Formula	Symmetry	System	experiment	Method	Remark	Result
ordered Sb2Se0.5Te2.5	#12	-	-	r2SCAN+D3(BJ)	-	cell length a 20.66 Å; b lattice parameter 4.234 Å; unit cell dimension c 7.331 Å; theoretical density 6.280 g/cm3; mean nearest-neighbour distance 2.999 Å; β angle of the conventional unit cell 96.72 °
alpha-cristobalite GeO2	#92	Si_Ge, 1 out of 8	-	SevenNet-l3i5 (machine-learned potential)	-	energy of substitution -3.44 eV
O3-NaTiO2	R-3m	Zr substituting for Ti, 1 in 7	-	LAK	-	DOS within ~0.4 eV of EF 0.173 states/eV per atom
VHfB4	#71	-	-	AM05	doubtful: it includes the strain energy of another functional's geometry	heat of formation -0.86 eV/atom
W2Zr2C3	#160	B_C (site 2 of 3), 1 out of 12	-	r2SCAN	-	cell length a 3.177 Å; unit cell dimension c 30.66 Å; doped-site bond distance d_avg, averaged over the 6 nearest neighbours 2.283 Å; change in average atomic volume 0.630 %
FeCoSi4	R-3m	(11-20) surface, 5.7 Å film	-	PBE	doubtful	γ_surf 1.58 J m⁻²
Ga2In3ScN6	#8	-	-	PBEsol	-	hole effective mass mh* harmonically averaged over directions 0.352 m_e
fcc Cu	-	-	volume = 11.81 Å³/atom (diffraction)	PBEsol	-	cell volume per atom 11.3 Å³ per atom
SnGe2Si3N8	#6	Si_Ge^0 (site 1 of 2), 42-atom host supercell	-	PBE	-	mean radial displacement of the defect's first coordination shell (positive outward) -0.096 Å; largest host-atom relaxation distance 0.173 Å
ordered FeS0.5Se0.5	#99	two-dimensional crystal, 2-layer slab	-	PBE	doubtful	work function Φ 4.32 eV
Li2ScBiS4	C2/m	-	-	LDA	-	calculated bandgap energy 1.45 eV
ZnS	#8	-	-	PBEsol	-	cell length a 6.559 Å; b lattice parameter 3.787 Å; unit cell dimension c 15.64 Å
AlCoO3	#148	(10-11) facet, d_slab = 7.9 Å	-	PBEsol	-	IP 5.81 eV
AlBN2	#115	In_Al, 1 out of 8	-	r2SCAN	-	calculated largest Eg near the Fermi energy 3.620 eV; calculated energy separation between the highest filled and lowest empty states 3.620 eV
Bi2O2Se	#139	Vac_Bi^0, 25-atom host supercell	-	LDA	doubtful: the moment doesn't fit the electron count, so bands are partly filled on this k-mesh	M_tot per cell 1.444 Bohr magnetons; maximum local spin moment 0.269 Bohr magnetons
Al3PAsSb	#156	Se_P, 1 out of 4	-	PBEsol	-	energy of substitution 0.36 eV